First-principles data

r2SCAN run on eta-carbide-type Pd2Zr4O finished: formation energy = -1.2 eV/atom
r2SCAN run on AlNaK2As2 (Ibam) finished: formation energy = -0.7 eV/atom
r2SCAN run on Al2CuMg (Cmcm) finished: formation energy = -0.2 eV/atom [experiment: formation enthalpy = -63.3 kJ/mol, or -0.164 eV per atom]
HSE06 run on rock salt InN finished: formation energy = 0.3 eV/atom [experiment: InN (P63mc): formation enthalpy = -0.104 eV/atom (298 K)]
r2SCAN+U run on O'3-NiNaO2 (C2/m) finished: formation energy = -1.4 eV/atom
r2SCAN run on Al2CaSe2S2 (Fddd) finished: formation energy = -1.5 eV/atom
r2SCAN run on IrEu2H4 (I4/mmm) finished: formation energy = -0.7 eV/atom
r2SCAN run on Sn2CoZr6 (P-62m) finished: formation energy = -0.4 eV/atom
r2SCAN run on V6FeGa (Pm-3) finished: formation energy = -0.2 eV/atom
r2SCAN run on BeFeNb (Imma) finished: formation energy = -0.1 eV/atom
r2SCAN run on SnInBr3 (R3c) finished: formation energy = -0.8 eV/atom
r2SCAN run on Pt2Hf2Mg (P4/mbm) finished: formation energy = -1.0 eV/atom
r2SCAN run on AlAgMg2 (Cmcm) finished: formation energy = -0.1 eV/atom
r2SCAN+rVV10 run on Ga2SbP (P-4m2) finished: formation energy = -0.3 eV/atom
r2SCAN run on Sn11PtBa4O16 (Pm) finished: formation energy = -1.7 eV/atom
r2SCAN run on CuHfSi2 (P4/nmm) finished: formation energy = -0.5 eV/atom
PBEsol run on epsilon-Cu3Sb finished: formation energy = 0.1 eV/atom [experiment: Cu3Sb (phase not stated): formation enthalpy = -2.5 kcal/mol (298 K)]
PBEsol run on ordered RhIn0.5Ga0.5 (P4/mmm) finished: formation energy = -0.6 eV/atom
r2SCAN+rVV10 run on ScGe3 (Cmcm) finished: formation energy = -0.4 eV/atom
optB86b-vdW run on MgGeP2 (I-42d) finished: formation energy = -0.3 eV/atom
r2SCAN run on Zr4Fe2N (Fd-3m) finished: formation energy = -0.6 eV/atom
PBE0 run on GaAg3La2Ca3F18 (P1), nonmagnetic calculation finished: formation energy = -3.3 eV/atom
r2SCAN+rVV10 run on BeSiO3 (P21) finished: formation energy = -3.0 eV/atom
r2SCAN run on FeCoBi2O6 (P4mm) finished: formation energy = -1.4 eV/atom